First-principles data

chalcopyrite zinc silicon arsenide, external pressure of 0.5 GPa
functional: DD-RSH-CAM
calculated lowest direct bandgap: 1.772 eV
measured: ZnSiAs2 (I-42d) at ambient pressure: smallest direct gap = 2.13 eV (300 K, A transition, electroreflectance)

anti-Ruddlesden–Popper Ca4As2O in #139, lattice fixed to that of Ca4P2O
functional: DD-RSH-CAM
calculated lowest direct bandgap: 2.364 eV

Hf3TiRh4P4 in #215, lattice fixed to that of Hf3TiRh4As4
functional: rSCAN
calculated lowest direct bandgap: 1.077 eV

stannite-type Cu2HgSnTe4, biaxially strained by +1.5% in the (001) plane
functional: HSE06 hybrid DFT
calculated lowest direct bandgap: 0.372 eV
strain energy Es: 2.560 meV atom⁻¹
average in-plane stress (tensile positive): 0.887 GPa

monocalcium aluminate in #11
functional: HSE06 hybrid DFT
calculated lowest direct bandgap: 6.892 eV

rubidium hydrosulfide in #11
functional: HSEsol
calculated lowest direct bandgap: 4.183 eV

CuAl3As2Se2 in #115, lattice fixed to that of CuAl3As2Te2
functional: HISS
calculated lowest direct bandgap: 1.975 eV

Ca3Tl3SeS2Cl3 in #8, under uniaxial strain of +2% in the [100] direction
functional: HSE06 hybrid DFT
calculated lowest direct bandgap: 3.534 eV

LaBrI2 in #63, biaxially strained by -1.5% in the (010) plane
functional: DFT-LDA
calculated lowest direct bandgap: 2.235 eV

ScIn2N3 in #36
functional: r2SCAN meta-GGA
calculated lowest direct bandgap: 1.273 eV

HfZr2SiC4 in P3m1, +1.5% biaxial strain in the (11-20) plane, other dimensions held
functional: DFT-LDA
calculated lowest direct bandgap: 0.902 eV

FrRb2TaO4 in #121, biaxially strained by -1% in the (001) plane
functional: HSE06 hybrid DFT
calculated lowest direct bandgap: 4.849 eV

Al4As3Bi in Amm2, on the lattice of Ga4As3Bi
functional: HSE06 hybrid DFT
calculated lowest direct bandgap: 0.855 eV

RbZnAlBr6 in #149
functional: RS-DDH
calculated lowest direct bandgap: 5.995 eV

lanthanum fluoride selenide in #186
functional: DD-r²SCANH
calculated lowest direct bandgap: 4.515 eV
measured: LaSeF (P4/nmm): band gap = 2.2 eV

ordered Si0.125Ge0.875 in #156
functional: HSE06 hybrid DFT
calculated lowest direct bandgap: 0.691 eV

Ca4AlGa3O10 in #42
functional: DFT-LDA
calculated lowest direct bandgap: 2.631 eV

bct silicon in #139, under uniaxial strain of +0.75% in the [001] direction
functional: GLLB-SC
calculated lowest direct bandgap: 0.614 eV
measured: unstrained Si (Fd-3m): smallest direct gap = 3.38 eV (298 K, approximate, transition at zone centre, electromodulation reflectance)

CuAlSe2 in P42/m, +2.25% biaxial strain in the (001) plane
functional: HSE06 hybrid DFT
calculated lowest direct bandgap: 4.064 eV
strain energy Es: 1.016 meV atom⁻¹
average in-plane stress (tensile positive): 0.235 GPa
measured: unstrained CuAlSe2 (chalcopyrite, I-42d): band gap = 2.7 eV (direct)

Na4InI5 in #71
functional: vdW-DF3-opt1
calculated lowest direct bandgap: 2.345 eV

CsSnBr3 in I4/mcm
functional: HSE06 hybrid DFT
calculated lowest direct bandgap: 1.158 eV

AlBN2 in #8, under biaxial strain of +1% in the (010) plane, other dimensions fixed
functional: HSE12
calculated lowest direct bandgap: 4.353 eV

inverse spinel Mg2TiO4 in Imma
functional: HISS+SOC
calculated lowest direct bandgap: 5.184 eV

ordered Ga0.25Al0.75N in #160, external pressure of 4 GPa
functional: MS2
calculated lowest direct bandgap: 3.438 eV
measured: Ga0.25Al0.75N (alloy, wurtzite, P63mc): band gap = 5.25 eV (film, 300 K, deep-UV photoluminescence)